Calculated properties

Bi4Ge5O14(CO4) (Pm) | r2SCANh | heat of formation: -1.6 eV per atom
Ga11 O18 Zr1 (Cm) | r²SCAN | ρ: 5.77 g/cm³ | decomposition energy (negative if stable): 72 meV/atom | energy of cohesion: 5.09 eV per atom | DOS at the Fermi level: 0.05 per eV per atom
Y2Ni17 (R-3m) | r²SCAN | net magnetic moment μ: 0.5 μB/atom [measured: Y2Ni17 (P63/mmc): saturation moment per atom 0.259 μB]
Ta4Si3N8 (P63/mmc) | r²SCAN | average volume per atom: 10 Å³/atom
Bi2O3 (bismuth sesquioxide) (Fd-3m) | r²SCAN | average volume per atom: 18 Å³/atom [measured: Bi2O3 (P-421c): volume 16.88 Å³/atom (diffraction)]
Al6 Mg1 O16 Sc4 (P2/c) | DD-r2SCANH | calculated energy gap: 7.6 eV
Cu1 Li1 Na1 P1 (Pmn21), neutral copper vacancy | r²SCAN | change in net magnetic moment per vacancy: 1 μB
Zr8Ru2N5 (P4/nmm) | r²SCAN | average volume per atom: 14 Å³/atom
Y5GaTe5 (C2/m), (20-1) surface | r2SCAN+rVV10 | E_surf: 0.7 J/m²
In4 S3 Se3 (I41md) | r2SCAN+rVV10 | average volume per atom: 26 Å³/atom
Cu3 Lu1 O6(001) surface (C2/m) | r2SCAN+U+rVV10 | E_surf: 0.6 J/m²
Fe3 Te4(110) surface (C2/c), slab: large | r²SCAN | ΔE_H* (r2SCAN): 0.57 eV
tetragonal zircon BiVO4 (I41/amd) | DD-r2SCANH with spin-orbit coupling | calculated energy gap: 4.0 eV
Al2Cr3O12 (aluminium chromate) (P21/c), copper interstitial defect | r²SCAN | binding energy for single-Cu insertion: -0.13 eV | volume change on inserting one Cu atom: -0.9 Å3 | Cu-induced change in net cell magnetic moment (one atom added): 1 μB
Fe1 Ga1 O6 Sr3(111) surface (Cmmm) | r2SCAN+U | E_surf: 0.9 J/m²
Br4 Li2 Sr1 (C2/m) | r²SCAN | compression modulus: 13 GPa
As2Se3 (diarsenic triselenide) (C2/m) | r2SCAN+rVV10 | average volume per atom: 24 Å³/atom [measured: volume 23.13 Å³/atom (diffraction)]
Ag1 Ba1 P1 (P63/mmc), neutral silver vacancy | r2SCAN+rVV10 | change in net magnetic moment per vacancy: 0.00 μB
Ag1 Cs1 Te1 (Pmma), no spin | r2SCAN+rVV10 | heat of formation: -0.7 eV per atom
Ag3 Al4 Li1 Mg4 O16 Zn4 (C2/m) | r²SCAN | ρ: 5.30 g/cm³ | decomposition energy (negative if stable): 115 meV/atom | energy of cohesion: 4.81 eV per atom
Ir3 Ni1 Si4 (Pm) | r²SCAN | ρ: 11.26 g/cm³ | decomposition energy (negative if stable): 0 meV/atom | DOS at the Fermi level: 0.21 per eV per atom
As2 O13 Zr4 (C2) | r²SCAN | heat of formation: -2.7 eV per atom
Co1 Ga2 Ir1 (Fm-3m) | r²SCAN | shear modulus G: 67 GPa | elastic modulus: 181 GPa
Sc2Os (Pnma) | r²SCAN | shear modulus G: 28 GPa | elastic modulus: 78 GPa